First-principles data

At the PBEsol+D3 level, HgZn5S5Se (P3m1) shows a hole mass (harmonic mean over directions) of 0.398 m_e.

At the HSE level, SrCaCdTeO6 (Cm) (on the lattice of SrCaMgTeO6) shows a calculated band gap of 4.2 eV.

At the GGA-PBEsol level, In4Ga3P3As4 (R3m) (-1.5% uniaxial strain along [0001]) (remark: doubtful: the gap is so narrow that the bands may be crossed or inverted) shows a calculated band gap of 0.1 eV.

At the rVV10 level, Mo2O2Br7Cl (P1) shows a mean electron effective mass of 0.77 m_e.

At the HSE level, CuIn2SnBi (P3m1) shows a lowest optical phonon at the zone centre (negative if imaginary) of 44.08 cm⁻¹.

According to r²SCAN, Mg2PdZn (Immm) has a density of states within about 0.4 eV of the Fermi level of 0.287 states/eV per atom.

At the HSE12 level, HfAgSn (P6_3mc) (remark: doubtful: the k-mesh, or the interpolation on it, may be too coarse) shows a density of states within about 0.2 eV of the Fermi level of 0.333 states/eV per atom.

At the r²SCAN level, ScInN (R-3m) shows a density of states within about 0.2 eV of the Fermi level of 0.275 states/eV per atom, a Drude plasma energy (mean over directions) of 5.208 eV, a Drude plasma energy (in the basal plane) of 5.723 eV, a Drude plasma energy (along c) of 3.985 eV, a resistivity times mean free path, ρλ (mean over directions) of 17.09 10⁻¹⁶ Ω m² and a resistivity times mean free path, ρλ (in the basal plane) of 14.69 10⁻¹⁶ Ω m².

According to PBEsol+U, Cu2ZnHfS4 (I-42m) (+0.8% biaxial strain in the (001) plane) has a volume of 19 Å³/atom.

According to r2SCAN+rVV10, Ag2WS4 (I-42m) has a density of 5.226 g/cm³, a mean distance to the nearest neighbour of 2.318 Å, a lattice constant a of 5.911 Å, a lattice constant c of 9.601 Å and a mean distance from Ag to its 4 nearest neighbours of 2.520 Å.

According to Stillinger-Weber (force field), Cd3ZnSTe3 (P3m1) has a shear modulus (Hill average) of 23.00 GPa, a Young's modulus (Hill average) of 59.60 GPa, an elastic constant C11 of 81.71 GPa, an elastic constant C12 of 34.24 GPa, an elastic constant C13 of 30.58 GPa and an elastic constant C33 of 83.97 GPa.

According to GGA-PBEsol, RbLi2H3 (I4/mmm) has a volume of 13 Å³/atom.

At the rVV10 level, VSn2S5Se (P3m1) (on the lattice of ZrSn2S5Se) (remark: without LO-TO splitting) shows a highest zone-center phonon frequency of 326 cm-1.

At the r2SCAN+D3(BJ) level, Sr2P2O7 (C2/m) shows a formation energy of -3.0 eV/atom.

At the r²SCAN level, Cd2Zn4SOTe4 (C2) (remark: without LO-TO splitting) shows a highest zone-center phonon frequency of 368 cm-1.

At the HSE level, HfMnCuRh (F-43m) (on the lattice of HfMnIrRh) shows a lowest optical phonon at the zone centre (negative if imaginary) of 124.8 cm⁻¹.

According to HSE, Ir (I4/mmm) has a volume of 14 Å³/atom. As measured, Ir (Fm-3m) has a volume of 14.15 Å³/atom (diffraction).

At the HISS+SOC level, hexagonal Ge2Bi2Te5 (P-3m1) shows a calculated band gap of 0.2 eV.

At the r²SCAN level, Pt3In2Cu (P-3m1) shows a volume of 17 Å³/atom.

At the r2SCAN+rVV10 level, α-SnSe (Pnma) (+1.6% uniaxial strain along [100]) shows a lattice constant a of 11.76 Å, a lattice constant b of 4.131 Å, a lattice constant c of 4.535 Å, a density of 5.959 g/cm³, a mean distance to the nearest neighbour of 2.753 Å and a shortest distance from Se to its first shell of neighbours of 2.753 Å. In experiments on SnSe (Pnma), a = 11.515, b = 4.159, c = 4.451 Å (on the paper's own axes). In experiments on unstrained SnSe (orthorhombic, Pnma), the density is 6.18 g/cm³.

At the r²SCAN level, NiAgTe (P4/nmm) shows a density of states within about 0.2 eV of the Fermi level of 0.540 states/eV per atom, a Drude plasma energy (mean over directions) of 4.159 eV, a Drude plasma energy (in the basal plane) of 4.395 eV, a Drude plasma energy (along c) of 3.643 eV, a resistivity times mean free path, ρλ (mean over directions) of 14.20 10⁻¹⁶ Ω m² and a resistivity times mean free path, ρλ (in the basal plane) of 12.84 10⁻¹⁶ Ω m².

At the rVV10 level, CuAu-type InGaP2 (+0.5% uniaxial strain along [001]) shows a volume of 24 Å³/atom.

According to r2SCAN+D4, La2SeSCl2 (Pmn2_1) has a hole mass (harmonic mean over directions) of 0.750 m_e and a highest zone-centre vibration of the computed cell of 254.0 cm⁻¹.

According to QSGW, rock-salt CdS (Fm-3m) (+1% uniaxial strain along [110]) has a calculated smallest direct gap of 2.914 eV. As measured, unstrained CdS (hexagonal, P63mc) has a band gap of 2.42 eV.

According to r2SCAN+SOC, WMoC2 (Pmm2) has a volume of 10 Å³/atom.

According to TASK, BeGaAlTe4 (I-4) has a calculated band gap of 1.8 eV.

At the r²SCAN level, RbLi2Sb (R-3m) shows a hole mass (harmonic mean over directions) of 0.346 m_e.

At the BLYP level, Mo2Cu3Ag3 (Amm2) (on the lattice of Mo2Ru3Ag3) shows a density of states within about 0.2 eV of the Fermi level of 0.966 states/eV per atom.

At the r2SCAN+D3(BJ) level, In4Si3GeO14 (P1) shows a formation energy of -2.4 eV/atom.

At the HSE level, YScInN3 (P3m1) (-1% biaxial strain in the (0001) plane) shows a calculated band gap of 2.1 eV.

At the r2SCAN+SOC level, CrO2 (Pa-3) shows a net magnetic moment of 0.7 μB/atom. Measurements on CrO2 (P42/mnm) find a saturation moment per atom of 0.677 μB.

According to r²SCAN, Sc3Ir3Co3AlIn2 (Imm2) has a density of 10.44 g/cm³, a mean distance to the nearest neighbour of 2.644 Å, a lattice constant a of 4.406 Å, a lattice constant b of 13.22 Å, a lattice constant c of 6.250 Å and a mean distance from Al to its 8 nearest neighbours of 2.622 Å.